Simulation summary

## Ta5V (P4/mmm)
HISS results
calculated bandgap: 0.00 eV

## IrSiY2 (Amm2), +2% uniaxial strain along [001]
HISS results
N(E) within ~0.2 eV of EF: 0.419 states/eV per atom
⟨vF⟩: 4.141 10⁵ m/s
E_strain: 2.306 meV per atom
uniaxial normal stress (compression negative): 1.708 GPa

## BiGaO3 (Cm), +1% biaxial strain in the (001) plane
HSE06 results
first-shell Ga bond distance (max.): 2.011 Å
ε⊥ (normal to the (001) plane): -0.784 %

## YNbN2 (P63/mmc), +4.5% biaxial strain in the (0001) plane
r2SCAN results
a: 3.332 Å
unit cell dimension c: 10.84 Å
density: 6.684 g/cm^3
⟨dNN⟩: 2.337 Å
shortest bond length from Nb to its first coordination sphere: 2.320 Å
first-shell Nb bond distance (max.): 2.320 Å

## L12 TiPd3 (Pm-3m), -1.5% uniaxial strain along [111]
OFR2 results
E_strain: 3.328 meV per atom
uniaxial normal stress (compression negative): -4.814 GPa

## ZrGeO4 (Cmmm), +1.5% biaxial strain in the (001) plane
rigid-ion Morse (force field) results
E_strain: 7.800 meV per atom
average in-plane stress (tensile positive): 7.398 GPa

## NaMgAuF6 (P312)
LDA results
atomic volume: 12.4 Å³/atom

## Ca2Ga2O5 (Fmmm)
LAK results
remark: doubtful: it includes the strain energy of another functional's geometry
ΔEf: -2.69 eV per atom

## C49 TiSi2 (Cmcm)
r2SCAN results
atomic volume: 14.2 Å³/atom
measured: TiSi2 (Fddd): volume = 14.14 Å³/atom (diffraction)

## ordered MgSe0.5Te0.5 (P4/mmm), +3.38% shear strain between [100] and [001]
r2SCAN results
E_strain: 3.272 meV per atom
shearing stress: 1.323 GPa

## Te2TlY (R3m)
BLYP results
ΔEf: -1.15 eV per atom

## Cu4Sn (I4/m)
mBEEF results
N(E) within ~0.2 eV of EF: 0.241 states/eV per atom